DFT results

When CeIrCoO6 [P312, No. 149] is calculated with DFT-PBEsol, the atomic volume is 11.7 Å3/atom.
We ran DFT-PBEsol on V3Ag [Pm-3n, No. 223] and found that its atomic volume is 13.9 Å3/atom.
We ran SevenNet-l3i5 (machine-learned potential) on Lu2Zr2Se7 [Fd-3m] and found that its atomic volume is 26.9 Å3/atom.
When Sc4AsP2Te [Cmmm, No. 65] is calculated with DFT-PBEsol, the atomic volume is 20.0 Å3/atom.
Experiment gives PdSb2 (Pa-3) a volume of 22.45 Å³/atom (diffraction). We ran HSEsol on PdSb2 [Pnnm, No. 58] and found that its atomic volume is 22.9 Å3/atom.
When Be5Ti [P6/mmm] is calculated with MS2, the atomic volume is 9.3 Å3/atom.
We ran DFT-HSE06 on PtNiCu6 [P4/mmm, No. 123] and found that its atomic volume is 12.2 Å3/atom.
When Na2Ga2S3Se [P3m1, No. 156] (at 3 GPa) is calculated with rev-vdW-DF2, the atomic volume is 22.8 Å3/atom.
When LiZrSe2 [P-3m1] is calculated with TM, the atomic volume is 19.5 Å3/atom.
When CaNiF6 [R-3, No. 148] (+1.5% uniaxial strain along [1-100]) is calculated with r²SCAN+rVV10, the atomic volume is 12.4 Å3/atom.
When SnHfSSe3 [Cm, No. 8] is calculated with rVV10, the atomic volume is 25.6 Å3/atom.
In the lab, unstrained CoSi2 (Fm-3m) shows a volume of 12.87 Å³/atom (diffraction). When fluorite-type CoSi2 [Fm-3m] (-1% biaxial strain in the (111) plane) is calculated with r²SCAN+rVV10, the atomic volume is 12.3 Å3/atom.